Simulation summary

According to GGA-PBEsol, TaSi (Fm-3m, cubic) has a density of states within about 0.4 eV of the Fermi level of 0.600 states/eV per atom.
At the GGA-PBEsol level, TaNbC2 (C2/m) shows a density of states within about 0.4 eV of the Fermi level of 0.329 states/eV per atom.
At the PBE+rVV10L level, TaSi2C2Sn (Imm2, orthorhombic) shows a density of states within about 0.4 eV of the Fermi level of 0.356 states/eV per atom.
According to GGA-PBEsol, Ti(V) in Pt3V (Pm-3m, cubic) (with 12.5% titanium) has a density of states within about 0.4 eV of the Fermi level of 0.982 states/eV per atom, a spin polarisation near the Fermi level of 65.79 %, a net spin moment of the cell of 9.032 μB and a largest spin moment on one atom of 1.417 μB.
At the GGA-PBEsol level, MnLaSi (P4/nmm, tetragonal) shows a density of states within about 0.4 eV of the Fermi level of 0.863 states/eV per atom, a spin polarisation near the Fermi level of -46.92 % and a largest spin moment on one atom of 1.830 μB. Experimentally, it has an ordered moment of 3.27 μB (for Mn, at 1.4 K, by neutron diffraction, on a polycrystal).
At the r²SCAN level, NbTaC (Cm, monoclinic) shows a density of states within about 0.4 eV of the Fermi level of 0.388 states/eV per atom.
At the GGA-PBEsol level, ordered Si0.5Ge0.3Sn0.2 (R3m, rhombohedral) shows a density of states within about 0.4 eV of the Fermi level of 0.080 states/eV per atom.
At the GGA-PBE level, Cu2S (I41/amd) (under +0.75% of biaxial strain in the (001) plane) shows a density of states within about 0.4 eV of the Fermi level of 0.096 states/eV per atom.
According to GGA-PBE, Co(Si) (next to 2 C) in CSi3 (P-4m2, tetragonal) (1 out of 24) has a density of states within about 0.4 eV of the Fermi level of 0.234 states/eV per atom.
At the GGA-PBEsol level, the NiAs-type ZrTe(11-20) surface (P6_3/mmc, hexagonal) (5.6 Å slab) shows a density of states within about 0.4 eV of the Fermi level of 0.770 states/eV per atom.
At the GGA-PBE level, Ti2HfN3 (P-3m1, trigonal) shows a density of states within about 0.4 eV of the Fermi level of 0.367 states/eV per atom.
At the GGA-PBE level, Zn(Co) in fluorite-type CoSi2 (1 out of 8) shows a density of states within about 0.4 eV of the Fermi level of 0.246 states/eV per atom.
According to r²SCAN, Ni2PtFe (Cmmm, orthorhombic) has a density of states within about 0.4 eV of the Fermi level of 0.749 states/eV per atom, a spin polarisation near the Fermi level of -57.63 % and a largest spin moment on one atom of 3.203 μB.
According to r²SCAN, neutral V(Au) in Au2Na (I4_1/amd, tetragonal) (24-atom simulation cell, -0.5% equibiaxial strain parallel to (001)) has a density of states within about 0.4 eV of the Fermi level of 0.257 states/eV per atom.
At the AM05 level, Hf(Zr) in V2Zr (I4_1/amd, tetragonal) (+2.4% (001) epitaxial strain, dopant fraction 1/8) shows a density of states within about 0.4 eV of the Fermi level of 1.812 states/eV per atom.
At the r2SCAN+D3(BJ) level, Se(S) (next to 1 Mo and 2 Ta) in MoTaS4 (Pmmn, orthorhombic) (1 out of 16) shows a density of states within about 0.4 eV of the Fermi level of 0.377 states/eV per atom.